According to DFT-LDA, YNbO₄ [No. 65] has a calculated E_g of 2.20 eV. In the lab, YNbO4 (C2/c) shows a band gap of 4.1 eV (powder, absorption edge and luminescence excitation). At the DFT (PBE) level, the (11-20) surface of anti-NiAs-type NbN (4.5-Å-thick slab) shows an electron work function of 3.96 eV. In experiments on NbN (phase not stated), the work function is 3.92 eV. At the optB88-vdW level, Ti₃Ge₂Si₄ [No. 21] shows a density of states N(E) averaged over approximately E_F ± 0.4 eV of 0.457 states/eV per atom. At the r2SCAN meta-GGA level, the (010) surface of Sr3P4 [Fdd2] (12.9 Å film) shows a surface energy of 0.60 J m-2. According to DFT-LDA, InSc2AlO6 [R3] has a VRH shear modulus G of 93.66 GPa, a VRH-averaged elastic modulus E of 243.3 GPa, an elastic stiffness c11 of 359.1 GPa, an elastic stiffness c12 of 167.8 GPa, an elastic stiffness c13 of 127.0 GPa and an elastic stiffness c33 of 277.6 GPa. At the DFT (PBE) level, the (010) surface of ScMnAu₄ [No. 12] (3.6-Å-thick slab) shows a ⟨d_NN⟩ of 2.663 Å, a slab thickness between the outermost nuclei of 2.689 Å and a smallest interatomic separation of 2.661 Å. According to DFT (PBE), AlSb [F-43m] has a volume per atom of 30.2 Å^3/atom. Experimentally, it has a volume of 28.86 Å³/atom (diffraction). According to DFT-LDA, KNa₃Se₂ [No. 115] has a VRH shear modulus G of 10.77 GPa, a VRH-averaged elastic modulus E of 28.41 GPa and an excess enthalpy over a mechanical mixture of Fm-3m K₂Se and Fm-3m Na₂Se of 33.70 meV per atom. At the DFT (PBEsol) level, the (11-20) surface of w-BN [No. 186] (6.4-Å-thick slab) shows an electron affinity of 2.98 eV. When BN (cubic, F-43m) is measured, the electron affinity is -0.3 eV. At the HSE06@PBE level, the (101) surface of RbInTe2 [I4/mcm] (5.6 Å film) shows an electron affinity of 2.32 eV. According to WC, a mercury dopant on a boron site (site 4 of 4) in B₆P₅N [No. 8] (substitution level 1/24) (remark: doubtful: the moment doesn't fit the electron count, so bands are partly filled on this k-mesh) has a net spin magnetisation per cell of 0.760 Bohr magnetons and a highest spin magnetic moment among all atomic sites of 0.175 Bohr magnetons. At the DFT (PBEsol) level, the (11-20) surface of Hg₂SSe [No. 156] (4.3-Å-thick slab) shows an IP of 5.55 eV. According to DFT-LDA, the (10-10) surface of TiO [No. 189] (15.6-Å-thick slab) has an electron work function of 3.91 eV. Experimentally, TiO (phase not stated) has a work function of 4.7 eV (photoemission spectroscopy). According to PBE+D3(BJ), a sheet of WMoSe4 [C2/m] (1 layer) has a cleavage energy E_cl of 0.57 J m-2. According to DFT (PBEsol), a germanium dopant on a boron site in AlBN₂ [No. 156] (substitution level 1/9) has a lattice constant a of 2.911 Å, a cell length c of 4.678 Å, a mean distance between the dopant and the closest atom of 1.878 Å and a relative change in volume per atom of 4.545 %. According to MACE-MPA-0 (machine-learned potential), Ge₅Si₄C₃ [No. 8] has a VRH shear modulus G of 42.94 GPa and a VRH-averaged elastic modulus E of 113.0 GPa. At the LAK level, the (100) surface of monoclinic GaAlO₃ (17.7-Å-thick slab) shows a calculated E_g of 3.85 eV. In the lab, GaAlO3 (alloy, R-3c) shows a band gap of 6.45 eV (film, XPS energy-loss onset). At the vdW-DF level, the (11-20) surface of In3Ga2PAs4 [R3m] (4.2 Å film) shows an IP of 5.24 eV. According to r2SCAN meta-GGA, a neutral hafnium-on-zirconium antisite defect in Hf₃Zr₂N₅ [No. 12] (30-atom host supercell) has a density of states N(E) averaged over approximately E_F ± 0.4 eV of 0.311 states/eV per atom. At the r2SCAN meta-GGA level, a (100) film of ThPd₂Si₂ (approximately 10 Å thick, with Ni on the outermost Pd sites) shows an electron work function of 3.91 eV. At the r2SCAN meta-GGA level, a sheet of Ge₄H (outermost H replaced by Br) shows an IP of 5.69 eV. According to PET-MAD-S 1.6 (machine-learned potential), the (11-20) surface of SnGeSSe [No. 160] (8.0-Å-thick slab) has a surface energy of 0.28 J m-2. At the PET-OMat-S+D3(BJ) (machine-learned potential) level, WMo₂Se₆ [No. 8] shows a bulk modulus B_0 of 55 GPa. According to r2SCAN+D4, MgAl₂S₄ [No. 166] has a CBM effective mass of 0.47 m_e.